We ran HSE06 on a (010) slab of Sn₂GeSi (P2₁/m) (8.6 Å thick hydrogen-passivated film) and found that its theoretical Eg is 1.66 eV. We ran r2SCAN on a (010) slab of Tl₃Cd₂I₇ (Pbam) (d_slab = 22.1 Å) and found that its theoretical Eg is 2.21 eV. We ran v2-sregTM on La₃NiSn (P6₃/mmc) and found that its theoretical Eg is 0.00 eV. When a sheet of SnS (Cmc2₁) (3-layer stack) is calculated with HISS, the theoretical Eg is 1.97 eV. As measured, SnS (Pnma) has an optical gap of 1.81 eV (film, 2 layers, 0.8 nm, optical absorbance). We ran HSE06 on the (110) surface of RuO2 (P42/mnm) (15.8 Å film) and found that its theoretical Eg is 0.00 eV. As measured, bulk RuO2 (rutile, P42/mnm) has a band gap of 0 eV (metallic, no gap). We ran BEEF-vdW on MoGe₂ (Pnma) and found that its theoretical Eg is 0.00 eV. Experiment gives MoGe2 (phase not stated) a band gap of 0 eV (metallic, no gap). When a (100) slab of MgMo₂Si₂ (P4/mbm) (d_slab = 6.6 Å) is calculated with r2SCAN, the theoretical Eg is 0.00 eV. When a (110) slab of Mg₂RhAu (Fm3̄m) (d_slab = 6.7 Å) is calculated with PBEsol, the theoretical Eg is 0.00 eV.